Simulation summary

Task: estimate the r2SCAN result for tetragonal Ba₃In₂O₆ [I4/mmm] (ε_[100] = +0.75%, uniaxial).
Answer: atomic volume 17.4 Å³ per atom
In the lab, unstrained Ba3In2O6 (I4/mmm) shows a volume of 17.29 Å³/atom (diffraction).

Q: What does LDA give for orthorhombic RbKAuBr₄ [Pmmm]?
A: The atomic volume is 31.5 Å³ per atom.

Task: estimate the r2SCAN result for orthorhombic Au₂ZnGeS₄ [Pmn2₁].
Answer: atomic volume 21.8 Å³ per atom

Task: estimate the HSE06 result for monoclinic CdBH₅ [C2/c] (-0.5% biaxial strain parallel to (001)).
Answer: atomic volume 10.4 Å³ per atom

Q: What does PBEsol give for trigonal GeSi₂ [P-3m1] (+1.2% biaxial strain parallel to (0001))?
A: The atomic volume is 21.4 Å³ per atom.

Task: estimate the BEEF-vdW result for tetragonal FeCoIn [I4mm].
Answer: atomic volume 14.8 Å³ per atom

Q: What does PBEsol give for monoclinic In₂O₃ (indium(III) oxide) [C2/m] (under an applied pressure of 2 GPa)?
A: The atomic volume is 12.1 Å³ per atom.
In experiments on In2O3 (R-3c) at ambient pressure, the volume is 12.61 Å³/atom (diffraction).

Task: estimate the PET-MAD-S 1.6 (machine-learned potential) result for Mg3Cd2ZnS6 [P-4m2].
Answer: atomic volume 23.0 Å³ per atom

Q: What does HSE06 give for monoclinic TaNb₃Ni₂Si₄ [Cm]?
A: The atomic volume is 14.0 Å³ per atom.

Task: estimate the r2SCAN result for TiPtNiHg [I-4m2].
Answer: atomic volume 15.2 Å³ per atom

Q: What does PET-OMAD-S+D3(BJ) (machine-learned potential) give for orthorhombic C₇BrF₄N [Pna2₁] (under an applied pressure of 4 GPa)?
A: The atomic volume is 11.4 Å³ per atom.
As measured, C7BrF4N (Pna21) at ambient pressure has a volume of 14.34 Å³/atom (180 K, diffraction).

Q: What does r2SCAN give for orthorhombic Mn₄Co₂PdNi [Amm2]?
A: The atomic volume is 12.7 Å³ per atom.

Q: What does r2SCAN give for ScTiCu4In2 [P4/mmm] (P4/mmm order with 67% unlike pairs)?
A: The atomic volume is 16.1 Å³ per atom.

Q: What does PBEsol give for SnGa4Te7 [Pc]?
A: The atomic volume is 32.8 Å³ per atom.

Task: estimate the HSE06 result for tetragonal TiFePd₂ [I4/mmm].
Answer: atomic volume 14.6 Å³ per atom

Task: estimate the WC result for Co2HfSi2 [I4/mmm].
Answer: atomic volume 13.1 Å³ per atom

Q: What does SevenNet-0 (machine-learned potential) give for TaVCN [R-3m]?
A: The atomic volume is 10.0 Å³ per atom.

Task: estimate the PBEsol result for tetragonal WMo₆ [I4/mmm].
Answer: atomic volume 15.4 Å³ per atom

Q: What does r2SCAN give for triclinic C₄H₁₂I₄N₂ [P-1] (under an applied pressure of 6 GPa)?
A: The atomic volume is 11.6 Å³ per atom.
As measured, C4H12I4N2 (P-1) at ambient pressure has a volume of 14.74 Å³/atom (295 K, diffraction).

Q: What does PBEsol give for orthorhombic CaFeN₃ [Cmcm]?
A: The atomic volume is 12.1 Å³ per atom.

Task: estimate the PBEsol result for cubic Na₂UBr₆ [Fm-3m].
Answer: atomic volume 33.2 Å³ per atom
When Na2UBr6 (P-3m1) is measured, the volume is 33.07 Å³/atom (diffraction).

Q: What does PBEsol give for rhombohedral SrRhBr₆ [R-3m]?
A: The atomic volume is 32.7 Å³ per atom.

Task: estimate the LDA result for tetragonal CuCd₂ScTe₄ [I-42m].
Answer: atomic volume 30.8 Å³ per atom

Task: estimate the r2SCAN result for rhombohedral KRhSe₂ [R-3m] (ε_[0001] = -1%, uniaxial).
Answer: atomic volume 22.7 Å³ per atom